{"formula": "O6RbScSe2", "sg": "P6_3mc", "xc": "BEEF-vdW", "cell volume per atom [Å3/atom]": 18, "experiment": "volume 16.57 Å³/atom (298 K, diffraction)"}
{"formula": "γ′-AlNi3", "xc": "r2SCAN+D3", "cell volume per atom [Å3/atom]": 11}